Simulation summary

formula & space group & functional & largest atomic moment [μB] & magnetisation [T] & lead of parallel spins over the best other order [meV per magnetic atom] & expt. \\
\hline
Mn3V2O8 & P4332 & DFT-HSE06 & 4.16 & 0.00 & -22 & Mn3V2O8 (Cmce): ordered moment = 3.9 μB (for Mn, 3.04 K, neutron powder diffraction) \\